DFT results

(100)-oriented In<sub>3</sub>P<sub>2</sub>As surface (Imm2, #44), 4.2 Å thick / r2SCAN / CBM depth below vacuum: 3.50 eV
CdHgZn<sub>3</sub>S<sub>5</sub> (cadmium mercury zinc sulfide) (R3m, #160) / PET-OMAD-S (machine-learned potential) / atomic volume: 21.4 Å³ per atom
1T-niobium(IV) sulfide, atomically thin sheet, number of layers: 5 / PBEsol / density of states within about 0.2 eV of the Fermi energy: 0.565 states/eV per atom
BiSbSe<sub>2</sub>Te, Cl substitutional on Te (Cl<sub>Te</sub>) in a sheet, on 1 of 7 sublattice sites / r2SCAN / theoretical widest gap in the density of states around E<sub>F</sub>: 1.191 eV / theoretical highest occupied to lowest unoccupied eigenvalue gap: 0.000 eV
LaYSi (lanthanum yttrium silicide) (I4/mmm, #139), neutral Si self-interstitial (Si<sub>i</sub>), 30-site supercell, all Δμ = 0 relative to the elemental phases / PBEsol / defect formation enthalpy ΔH<sub>f</sub>: -0.20 eV
copper silver sulfide (AgCuS) (Cmcm, #63) / HSE06 / theoretical band gap E<sub>g</sub>: 1.09 eV [measured: AgCuS (room-temperature orthorhombic (beta), Cmc21): band gap 0.9 eV (optical diffuse reflectance)]
Mn-Fe-Pd-Ni compound MnFePdNi (P4mm, #99), (110) facet, 5.7 Å thick / optB88-vdW (remark: doubtful: it includes the strain energy of another functional's geometry) / surface energy σ: 2.00 J/m^2
Ru-Ni compound RuNi, thin film exposing the (101) face, around 8 Å thick, {111} surface in the parent cubic setting, substitutional Al on the outermost Ni sites / PBE / density of states within about 0.2 eV of the Fermi energy: 1.227 states/eV per atom
palladium ditelluride (PdTe<sub>2</sub>) (Pa-3, #205), (111) facet, 11.4 Å thick / PBEsol / ⟨d<sub>NN</sub>⟩: 2.657 angstrom / film thickness (nucleus to nucleus): 10.00 angstrom / minimum atomic pair distance r<sub>min</sub>: 2.626 angstrom
Mg<sub>2</sub>CdZnO<sub>4</sub> (magnesium cadmium zinc oxide) (P3m1, #156), neutral Zn vacancy (V<sub>Zn</sub>), 32-atom host supercell / LDA / net spin magnetisation per cell: 1.996 μ_B / highest spin moment of any atom: 0.427 μ_B
MnCo2Pd (P4mm) / MACE-MPA-0 (machine-learned potential) / atomic volume: 13.0 Å³ per atom
AlB2-type niobium diboride (P6/mmm, #191), neutral interstitial N atom (N<sub>i</sub>), 24-atom host supercell / SCAN / density of states within about 0.4 eV of the Fermi energy: 0.305 states/eV per atom
HgZnO<sub>2</sub> (mercury zinc oxide) (Cmmm, #65), (110) facet, 18.3 Å thick / r2SCAN / workfunction: 5.84 eV
SnPbSi2 (P3m1) / WC / ΔE<sub>f</sub>: 0.32 eV atom⁻¹
Ga3Al2P4As (Cm) / MACE-MPA-0 (machine-learned potential) / ΔE<sub>f</sub>: -0.49 eV atom⁻¹
Ga<sub>8</sub>Se<sub>7</sub>S (P1, #1), neutral interstitial H atom (H<sub>i</sub>), 32-site supercell, all Δμ = 0 relative to the elemental phases / PET-MAD-S 1.6 (machine-learned potential) (remark: doubtful: it includes the strain energy of another functional's geometry) / defect formation enthalpy ΔH<sub>f</sub>: 1.19 eV